Computed values

Q: What does DFT-PBEsol give for the (100) face of orthorhombic ZnSiN₂ (thickness t = 13.1 Å)?
A: The calculated minimum direct band gap is 2.098 eV.

Q: What does DFT-r2SCAN give for the (010) face of CaMgSi in Pnma, orthorhombic (thickness t = 8.8 Å)?
A: The calculated minimum direct band gap is 0.568 eV.
Experimentally, bulk CaMgSi (Pnma) has a band gap of 0.26 eV (photoemission).

Task: estimate the rev-vdW-DF2 result for a sheet of alpha-GeSe in Pnma (3 layers).
Answer: calculated minimum direct band gap 0.919 eV
As measured, GeSe (Pnma) has a smallest direct gap of 1.52 eV (nanostructure, 4 layers, diffuse reflectance).

Q: What does DFT-PBEsol give for the (11-20) face of Tl₃AsSe₃ in R3m, rhombohedral (thickness t = 4.9 Å)?
A: The calculated minimum direct band gap is 1.689 eV.
In experiments on bulk Tl3AsSe3 (R3m), the band gap is 1.3 eV.

Task: estimate the HSEsol result for a film, in (101) orientation, of RbInTe₂ (about 8 Å thick, with potassium in place of the outermost rubidium).
Answer: calculated minimum direct band gap 2.197 eV

Task: estimate the DFT (LDA) result for a (0001) film of Si3N4 (about 7 Å thick).
Answer: calculated minimum direct band gap 1.864 eV

Q: What does DFT-PBEsol give for the (10-10) face of Ti₂NCl in P-3m1, trigonal (thickness t = 5.3 Å) (remark: doubtful: the gap is so narrow that the bands may be crossed or inverted)?
A: The calculated minimum direct band gap is 0.026 eV.

Q: What does GLLB-SC give for the (110) face of zinc-blende InP (thickness t = 8.4 Å)?
A: The calculated minimum direct band gap is 2.273 eV.
Experiment gives bulk InP (zincblende, F-43m) a band gap of 1.29 eV (300 K).